Calculated properties

| Formula | Space group | Case | Method | Remark | Theoretical optical bandgap (Eg^opt) [eV] | experimental value |
|---|---|---|---|---|---|---|
| rutile MgF2 | P42/mnm | on the r2SCAN structure | G0W0 and the Bethe-Salpeter equation, for the lowest exciton, which may be dark or indirect | - | 10.95 | band gap 12.4 eV (reflectance) |
| CsCeCdSe3 | #63 | cell and ions relaxed in r2SCAN+rVV10 | r²SCAN+rVV10 with independent particles and HSE06's gap, where absorption reaches 1 per μm | - | 3.77 | band gap 2.4 eV (orthorhombic) |
| KBiSe2 | R-3m | on the r2SCAN+rVV10 structure | r²SCAN+rVV10 with independent particles and HSE06's gap, where absorption reaches 1 per μm | by direct transitions alone, 0.53 eV above the indirect gap | 2.28 | band gap 1.09 eV (powder, diffuse reflectance) |
| rock-salt SrSe | #225 | cell and ions relaxed in r2SCAN+rVV10 | G0W0 and the Bethe-Salpeter equation, for the lowest exciton, which may be dark or indirect | estimated for the indirect exciton, with the direct one at 4.38 eV | 3.74 | band gap 3.81 eV (NaCl structure, 2 K, indirect, X-Gamma) |